Computed values

Within PBEsol, rock-salt NaF (Fm-3m) is found to have a lattice constant a of 4.632 Å, a density of 2.805 g/cc, a ⟨d$_{NN}$⟩ of 2.316 Å, a d$_{min}$(Na–first shell) of 2.316 Å and a longest Na–X distance (X = first-shell neighbor) of 2.316 Å. Experiment gives NaF (Fm-3m) a = 4.62 Å (298 K) and a density of 2.78 g/cm³ (villiaumite).

MgGeP2 (I-42d) was studied in PET-OMAD-S (machine-learned potential), where its enthalpy of formation equals -0.29 eV/atom.

fluorite-type ScH$_{2}$ (Fm$\bar{3}$m, #225) was studied in r²SCAN, where its D(E) averaged from about 0.2 eV below to about 0.2 eV above E$_{F}$ equals 0.223 states/eV per atom, its mean Fermi speed equals 5.921 10⁵ m/s, its Voigt–Reuss–Hill shear modulus equals 75.03 GPa, its E$_{Hill}$ equals 180.5 GPa, its C$_{11}$ equals 181.2 GPa and its C$_{12}$ equals 61.18 GPa.

VTiSi4 (F222) was studied in r²SCAN, where its lowest zone-center optical phonon frequency (negative if imaginary) equals 193.8 cm^-1.

hexagonal TaB$_{2}$ (uniaxial strain ε = -1.2% along [11$\bar{2}$0]) was studied in r²SCAN, where its electron-phonon coupling strength λ equals 1.096 and its average distance an electron travels between collisions at 300 K equals 5.596 nm.

dolomite (CaMgC$_{2}$O$_{6}$) (-3% biaxial strain in (0001), no Poisson relaxation) was studied in PBEsol, where its total energy per atom referenced to zero strain equals 19.07 meV atom⁻¹ and its mean in-plane stress σ$_{∥}$ (positive = tensile) equals -9.657 GPa.

LiScS2 (R-3m) (at 8 GPa) was studied in LDA, where its m$_{e}$* equals 0.42 m0.

hexagonal ReB$_{2}$ (P6$_{3}$/mmc, #194) (uniaxial strain ε = -0.5% along [0001]) was studied in PBE, where its D(E) averaged from about 0.2 eV below to about 0.2 eV above E$_{F}$ equals 0.214 states/eV per atom, its total energy per atom referenced to zero strain equals 0.698 meV atom⁻¹ and its uniaxial stress (tension positive) equals -5.018 GPa.